Computed values

Crystal; Space group; Case; Method; Remark; Result; lab value
monoclinic IrCo4Ni2; Cm; [100]–[010] shear strain: +3.6%; DFT-LDA; -; "density of states within about 0.2 eV of the Fermi level 1.372 states/eV per atom; spin polarisation near the Fermi level -26.38 %; largest spin moment on one atom 1.552 μB; energy relative to the unstrained cell 4.540 meV/atom; shear stress 3.784 GPa"; -
TaMoN2; P-6m2; -; RPBE; -; density of states within about 0.2 eV of the Fermi level 0.407 states/eV per atom; -
hexagonal SnZrS2Te2; P-6m2; -; DFT-LDA; -; density of states within about 0.2 eV of the Fermi level 0.422 states/eV per atom; -
tetragonal Mn3Co3GaPb; P4mm; -; DFT (r2SCAN); -; "density of states within about 0.2 eV of the Fermi level 0.737 states/eV per atom; spin polarisation near the Fermi level -45.30 %; largest spin moment on one atom 3.481 μB"; -
ZrNbF6; Fm-3m; -; PW91; -; density of states within about 0.2 eV of the Fermi level 1.064 states/eV per atom; -
PdCo3; P4/mmm; -; PW91; -; "density of states within about 0.2 eV of the Fermi level 1.220 states/eV per atom; mean Fermi velocity 2.868 10⁵ m/s; spin polarisation near the Fermi level -73.12 %; largest spin moment on one atom 1.744 μB"; -
MoReSSe3; P3m1; at 2 GPa; SCAN; -; density of states within about 0.2 eV of the Fermi level 0.479 states/eV per atom; -
orthorhombic ordered Hf0.5Ti0.5Se2; Cmmm; [100] axis strained uniaxially by +4.5%; vdW-DF-cx; -; "density of states within about 0.2 eV of the Fermi level 0.136 states/eV per atom; energy relative to the unstrained cell 19.96 meV/atom; uniaxial stress, positive in tension 5.762 GPa"; -
tetragonal Pt6AgIn; P4/mmm; biaxially strained by +2% in the (110) plane; DFT (PBEsol); -; "density of states within about 0.2 eV of the Fermi level 0.911 states/eV per atom; energy relative to the unstrained cell 11.95 meV/atom; mean in-plane stress, positive in tension 6.246 GPa"; -
fcc nickel; -; -; DFT (PBE); -; "density of states within about 0.2 eV of the Fermi level 1.612 states/eV per atom; mean Fermi velocity 2.930 10⁵ m/s; spin polarisation near the Fermi level -79.36 %; largest spin moment on one atom 0.676 μB"; ordered moment 0.62 μB (for Ni, neutron scattering)
tetragonal NaW7; P-4m2; biaxially strained by +3% in the (110) plane; DFT (PBE); -; "density of states within about 0.2 eV of the Fermi level 0.643 states/eV per atom; energy relative to the unstrained cell 22.88 meV/atom; mean in-plane stress, positive in tension 7.394 GPa"; -
tetragonal Sb2S2Te; I4/mmm; -; DFT (PBEsol); doubtful; density of states within about 0.2 eV of the Fermi level 0.135 states/eV per atom; -
MnCoTe2S2; Pm; +3.6% biaxial strain in the (001) plane; AM05; -; "density of states within about 0.2 eV of the Fermi level 0.699 states/eV per atom; spin polarisation near the Fermi level 11.02 %; largest spin moment on one atom 2.836 μB"; -
tetragonal Si5C3Ge2; I-4m2; [001] axis strained uniaxially by +3.6%; DFT-LDA; -; density of states within about 0.2 eV of the Fermi level 0.246 states/eV per atom; -
SnSeTe; -; two-dimensional crystal; DFT (PBE); -; density of states within about 0.2 eV of the Fermi level 0.379 states/eV per atom; -
tetragonal MnNiAl2; P4/mmm; -; DFT (PBEsol); -; "density of states within about 0.2 eV of the Fermi level 0.571 states/eV per atom; mean Fermi velocity 3.495 10⁵ m/s; spin polarisation near the Fermi level -42.49 %; largest spin moment on one atom 1.096 μB"; -